Calculations on BaSnZr2O6 (Pmm2) with revPBE yield a calculated band gap of 2.85 eV.
Measurements on bulk HfS2 (1T octahedral layered, P-3m1) find a band gap of 1.96 eV. With HSE06 hybrid DFT, we obtain for an atomically thin sheet of 1T-hafnium(IV) sulfide (2L) a calculated band gap of 1.96 eV.
With DFT (PBE), we obtain for P substituting for C in Nb3CN2 (P-6m2) (1 in 4) (remark: doubtful: the average over energy may be far from the value at the Fermi level itself, and can even change the other way) a density of states within about 0.4 eV of the Fermi level of 0.367 states/eV per atom.
Calculations on a (101)-oriented surface of defect stannite zinc gallium sulfide (18.6-Å-thick slab) with DFT (PBEsol) yield a surface energy of 0.64 J/m2.
With revPBE, we obtain for a (100)-oriented surface of lithium iron arsenide (P4/nmm) (7.6-Å-thick slab) a density of states within about 0.2 eV of the Fermi level of 0.660 states/eV per atom, a spin polarisation near the Fermi level of -26.55 % and a largest spin moment on one atom of 2.260 μB.
With DFT (PBE), we obtain for Sb on the Se site (Sb(Se)) in iron monoselenide (P4/nmm) (x_Sb = 6.25%) (remark: doubtful) a density of states within about 0.4 eV of the Fermi level of 0.864 states/eV per atom.
Calculations on a (001) thin film of iron monoboride (with a thickness of about 7 Å) with PW91 yield a work function of 4.99 eV.
Calculations on AlNbN2 (R-3m) with r2SCAN+rVV10 yield a calculated band gap of 0.00 eV.
Calculations on a neutral C-on-Si antisite in Si4Ge3C (P-43m) (64-atom cell) with optB88-vdW yield a density of states within about 0.4 eV of the Fermi level of 0.094 states/eV per atom.
With DFT-LDA, we obtain for S on the Br site (S(Br)) in RbSn2AsBr2 (P-6m2) (substituted fraction x = 1/8) (remark: doubtful: it includes the strain energy of another functional's geometry) a substitution energy of 1.06 eV.
With r2SCAN meta-GGA, we obtain for a (010)-oriented surface of FeNiB2 (Pmc2_1) (3.9-Å-thick slab) (remark: doubtful: it includes the strain energy of another functional's geometry) a surface energy of 2.87 J/m2.
Calculations on a (10-10) thin film of NiZnSn2 (thickness ~7 Å, In replacing the outermost Sn atoms) with DFT (PBEsol) (remark: doubtful) yield a height between the outermost atoms of 5.445 Å.